[HSE06 hybrid DFT] LuNiCuZn [R3m]: calculated band gap = 0.0 eV
[r2SCAN0] wurtzite InP [P63mc], -3% biaxial strain in the (10-10) plane: calculated band gap = 2.5 eV; vs experiment: InP (P63mc): band gap = 1.42 eV (nanostructure, 300 K, photoluminescence)
[MS-B86bl] SrYSi [P4/nmm]: calculated band gap = 0.0 eV
[HSE06 hybrid DFT] TiIrCdAl [F-43m]: calculated band gap = 0.7 eV
[B3PW91] Mg2Zn3O5 [I4/mmm]: calculated band gap = 3.7 eV; vs experiment: Zn0.6Mg0.4O (alloy, wurtzite, P63mc): optical gap = 4.35 eV (film, 298 K, direct-gap plot, excitonic edge, barrier layer, optical transmittance)
[DD-PBE0] NaCuSe [Cmcm], at 2 GPa: calculated band gap = 2.5 eV
[vdW-DF-cx] Ag2Au2Sn [Cm]: calculated band gap = 0.0 eV
[mBJ] CsIrSe2 [R-3m], on the lattice of CsIrS2: calculated band gap = 1.6 eV